{"formula": "hexagonal AlPd2Y", "sg": "No. 194", "xc": "PET-OMAD-S (machine-learned potential)", "atomic volume [Å3/atom]": 18.2}
{"formula": "tetragonal Al3PdRh2", "sg": "No. 123", "xc": "r2SCAN", "atomic volume [Å3/atom]": 13.6}
{"formula": "tetragonal In4NPAs2", "sg": "No. 111", "xc": "r2SCAN+D3(BJ)", "atomic volume [Å3/atom]": 23.8}
{"formula": "Co2AuCu", "sg": "P4/mmm", "xc": "r2SCAN-L", "atomic volume [Å3/atom]": 13.0}
{"formula": "In2GaAl2Sb5", "sg": "I-4m2", "xc": "LDA", "atomic volume [Å3/atom]": 30.3}
{"formula": "Sr2YAgSe4", "sg": "P2/m", "xc": "PET-OMAD-S (machine-learned potential)", "atomic volume [Å3/atom]": 26.2}
{"formula": "GaPO2S2", "sg": "P1", "xc": "r2SCAN", "atomic volume [Å3/atom]": 19.2}
{"formula": "tetragonal PdTi4", "sg": "No. 139", "xc": "EAM (force field)", "remark": "doubtful: it relaxed to a cell whose proportions differ from the given one's by over 8%", "atomic volume [Å3/atom]": 17.4}
{"formula": "cubic osmium(IV) oxide (OsO2)", "sg": "No. 205", "xc": "r2SCAN", "atomic volume [Å3/atom]": 9.8, "experiment": "OsO2 (P42/mnm): volume 10.75 Å³/atom (diffraction)"}
{"formula": "hexagonal chromium disilicide", "case": "-1.5% (0001) biaxial strain", "xc": "PET-OMat-S (machine-learned potential)", "atomic volume [Å3/atom]": 11.6, "experiment": "unstrained CrSi2 (P6422): volume 12.02 Å³/atom (diffraction)"}
{"formula": "hexagonal Ga2Sb", "sg": "No. 194", "case": "uniaxially strained by +2.4% along [0001]", "xc": "r2SCAN", "atomic volume [Å3/atom]": 22.3}
{"formula": "Ba2YAu5S6", "sg": "C2/m", "xc": "PET-MAD-S 1.6 (machine-learned potential)", "atomic volume [Å3/atom]": 23.4}
{"formula": "orthorhombic AlGaB2Sb4", "sg": "No. 25", "case": "+3% (001) biaxial strain", "xc": "PBE0+SOC", "atomic volume [Å3/atom]": 24.0}
{"formula": "orthorhombic RuNb11", "sg": "No. 71", "xc": "HSE06", "atomic volume [Å3/atom]": 17.4}
{"formula": "cubic FeMn3Co4", "sg": "No. 229", "xc": "HSE06", "atomic volume [Å3/atom]": 13.1}
{"formula": "cubic HfCaF6", "xc": "PBEsol", "atomic volume [Å3/atom]": 19.0}